- intermetallic UCo4Sn (space group #216): DFT-r2SCAN density of electronic states g(E) within roughly 0.4 eV on either side of the Fermi level 1.170 states/eV per atom
- NiO2 (nickel oxide), ultrathin sheet, parallel-stacked bilayer, O on top of Ni: PBEsol+DMFT maximum dynamically screened moment of a d shell in the paramagnetic state 0.040 μB, maximum short-time (τ = 0) d-shell moment 1.190 μB
- TiAlB4 (titanium aluminum boride) (space group #191), superlattice with 2/2 periodicity: DFT-HSE06 calculated VBM–CBM gap 0.00 eV
- Cr1 Mn1 Re1 Ta4 W1 (space group #6), superlattice with 2/2 periodicity: DFT-r2SCAN density of electronic states g(E) within roughly 0.4 eV on either side of the Fermi level 0.570 states/eV per atom
- intermetallic TiNb (space group #187), superlattice with 3/3 periodicity: MS-B86bl density of electronic states g(E) within roughly 0.4 eV on either side of the Fermi level 1.362 states/eV per atom
- TaMoC2 (tantalum molybdenum carbide) (space group #187), superlattice with 1/1 periodicity: DFT-PBEsol cell volume per atom 10.7 Å³ per atom
- Zr2NbVC2N2 (space group Pmm2), 1 + 1 superlattice: DFT-r2SCAN ΔH_f -1.10 eV atom⁻¹
- S2 Se2 V1 Zn2 (space group #81), superlattice with 2/2 periodicity: DFT-PBEsol reflectivity R(λ = 589 nm) 33.26 %, refractive index at 589 nm 3.575, k at 589 nm 0.704, refractive index at 193 nm 2.140, k at 193 nm 1.491
- TiAl3-type VPd3: PET-OMat-S (machine-learned potential) cell volume per atom 14.6 Å³ per atom; vs experiment: volume = 14.34 Å³/atom (diffraction)
- cubic Laves phase ZrV2: DFT-PBEsol cell volume per atom 15.9 Å³ per atom; vs experiment: volume = 17.23 Å³/atom (diffraction)
- Au3GaTe4 (gold gallium telluride) (space group #121): PET-OMat-S (machine-learned potential) cell volume per atom 30.9 Å³ per atom
- NbTe2 (niobium telluride) (space group #187): DFT (LDA) density of electronic states g(E) within roughly 0.4 eV on either side of the Fermi level 0.792 states/eV per atom
- intermetallic NiPtAu2Ag4 (space group #6), superlattice with 1/1 periodicity: v2-sregTM density of electronic states g(E) within roughly 0.4 eV on either side of the Fermi level 0.555 states/eV per atom
- InS (indium sulfide) (space group #225): DFT-HSE06 cell volume per atom 22.3 Å³ per atom; vs experiment: InS (Pnnm): volume = 23.29 Å³/atom (diffraction)
- intermetallic SrLaAu4Sn4 (space group #99), superlattice with 1/1 periodicity: DFT-r2SCAN D_calc 9.944 g/cm3, ⟨d_NN⟩ 2.877 angstrom, length of lattice vector a 4.685 angstrom, c 11.33 angstrom, mean Sr–neighbor distance (16 nearest neighbors) 3.638 angstrom, mean La–neighbor distance (16 nearest neighbors) 3.611 angstrom
- ordered KSn0.5Ge0.5As0.5Sb0.25P0.25 (space group #6), superlattice with 2/2 periodicity: DFT-PBEsol (remark: doubtful: the gap is so narrow that the bands may be inverted) CBM effective mass 0.24 m_0
- Zn4TeSSe2 (space group P2221), 2 + 2 superlattice: MS0 CBM effective mass 0.13 m_0
- intermetallic Mo4Fe (space group #87): DFT-r2SCAN density of electronic states g(E) within roughly 0.4 eV on either side of the Fermi level 0.688 states/eV per atom, spin polarization near the Fermi level 18.73 %, maximum local spin moment 2.666 μB
- TaCoPtAl (space group Pmma): EAM (force field) bulk modulus 172 GPa
- intermetallic MgLuAu2Zn2 (space group #164): MS-PBEl density of electronic states g(E) within roughly 0.4 eV on either side of the Fermi level 0.401 states/eV per atom
- NbVC2 (niobium vanadium carbide) (space group #59), superlattice with 2/2 periodicity: DFT-r2SCAN cell volume per atom 10.2 Å³ per atom
- AuIn4Sb (gold indium antimonide) (space group #166): DFT-HSE06 (remark: doubtful: it includes the strain energy of another functional's geometry) ΔH_f -0.10 eV atom⁻¹
- Ti3InN (titanium indium nitride) (space group #221): PET-OMat-S (machine-learned potential) ΔH_f -0.89 eV atom⁻¹
- ordered AgAl0.5Ga0.5S2 (space group #156), superlattice with 2/2 periodicity: DFT-PBEsol hole effective mass (harmonic mean over directions) 0.673 m_0